DFT results

MnP-type nickel monosilicide (space group Pnma), (001) in-plane biaxial strain of +1%; PET-OMAD-S (machine-learned potential); atomic volume: 11.9 Å3/atom; vs experiment: unstrained NiSi (Pnma): volume 12.10 Å³/atom (diffraction)
CaNTe3 (space group R-3); HSE06+D3(BJ)-ATM; computed band-gap energy: 0.00 eV